Computed values

With DD-r²SCANH with spin-orbit coupling, we obtain for Lu4Hf3O12 (space group P-1) a calculated E_g of 7.12 eV.
With r²SCAN+rVV10, we obtain for Cu2HgSiS4 (space group Pmn2_1) a calculated E_g of 0.76 eV.
Calculations on CsRb2BP2 (space group C2/c) with DD-r²SCANH with spin-orbit coupling yield a calculated E_g of 3.21 eV.
With DFT-HSE06, we obtain for Ag2InAlSe4 (space group I-4) a calculated E_g of 1.61 eV.
Calculations on Li2CaGeO4 (space group I-42m) with DFT-HSE06 yield a calculated E_g of 6.21 eV.
Calculations on TmAuGe (space group P6_3mc) with DFT-r2SCAN (remark: 4f levels left out) yield a calculated E_g of 0.00 eV.
Calculations on AgCuHgGeTe4 (space group I-4) with DFT-HSE06 (remark: without spin-orbit coupling) yield a calculated E_g of 0.21 eV.
With r²SCAN+rVV10, we obtain for TiW2O8 (space group C2/c) a calculated E_g of 2.82 eV.
With DFT-r2SCAN, we obtain for Mg7Pd2Ga2 (space group C2/m) a calculated E_g of 0.00 eV.
With r²SCAN+rVV10, we obtain for V3Mn2Ru (space group P4/mmm) a calculated E_g of 0.00 eV.
Calculations on Sr3OsO7 (space group P4/mbm) with DFT-r2SCAN yield a calculated E_g of 0.73 eV.
Calculations on cubic SrTiO3 with an optimally tuned hybrid with spin-orbit coupling yield a calculated E_g of 3.62 eV. In experiments on SrTiO3 (Pm-3m), the band gap is 3.25 eV (cubic perovskite).
Calculations on Ca2ZnSe2S (space group Cmc21) with DFT-HSE06 yield a calculated E_g of 3.15 eV.
With DD-RSH-CAM, we obtain for MgAlON (space group Pca2_1) a calculated E_g of 5.64 eV.
Calculations on BaGa2GeS6 (space group P1) with an optimally tuned hybrid with spin-orbit coupling yield a calculated E_g of 4.41 eV. In the lab, BaGa2GeS6 (trigonal, R3) shows a band gap of 3.26 eV.
Calculations on spinel CoCr2O4 (space group Fd-3m) with r²SCAN+U yield a calculated E_g of 2.66 eV. In the lab, it shows a band gap of 2.5 eV (single crystal, 10 K, optical conductivity onset from reflectivity).
With DFT-HSE06, we obtain for chalcopyrite LiGaTe2 a calculated E_g of 2.53 eV. As measured, it has a band gap of 2.41 eV (chalcopyrite, single crystal, 298 K).
Calculations on InI (space group Cmcm) with DFT-HSE06 yield a calculated E_g of 1.41 eV.
With DD-r²SCANH with spin-orbit coupling, we obtain for Mg4TeS3 (space group R3m) a calculated E_g of 2.72 eV.
With DFT-r2SCAN, we obtain for Zr2Ni2P3 (space group C2/m) a calculated E_g of 0.00 eV.
Calculations on Mg3N2 (space group Ia-3) with DD-r²SCANH yield a calculated E_g of 3.50 eV. When it is measured, the band gap is 2.8 eV (anti-bixbyite).
Calculations on Pb(SeO3)2 (space group P2_1/c) with r²SCAN+rVV10 yield a calculated E_g of 1.99 eV.
Calculations on Sc3Al (space group P6_3/mmc) with vdW-DF-cx yield a calculated E_g of 0.00 eV.
Calculations on Al2SbP (space group I-42d) (start: r²SCAN) with GW (G0W0@r²SCAN) yield a calculated E_g of 2.06 eV.
Calculations on Zn3SeS2 (space group Cc) with r²SCANh yield a calculated E_g of 3.01 eV.
Calculations on GeSe2 (space group Fdd2) with r²SCAN+rVV10 yield a calculated E_g of 1.83 eV. Experimentally, GeSe2 (amorphous) has an optical gap of 2.25 eV.
With DFT-HSE06, we obtain for Si2BP (space group I-42d) a calculated E_g of 0.94 eV.
Calculations on Sr4In2N (space group I4_1/amd) with DFT-r2SCAN yield a calculated E_g of 0.00 eV.
Calculations on TiSn2O4 (space group P4_2/mbc) with r²SCANh yield a calculated E_g of 1.87 eV. As measured, it has an optical gap of 1.5 eV (roughly, the onset of the photovoltage, at an unstated temperature, by surface photovoltage spectroscopy, on a powder).
With DFT-PBEsol, we obtain for Sr2Au3As (space group Fmmm) a calculated E_g of 0.00 eV.
With DFT-HSE06, we obtain for La2Zn2O5 (space group Pnma) a calculated E_g of 3.54 eV.
With r²SCANh, we obtain for Ba(N3)Cl (space group P21/m) a calculated E_g of 5.28 eV.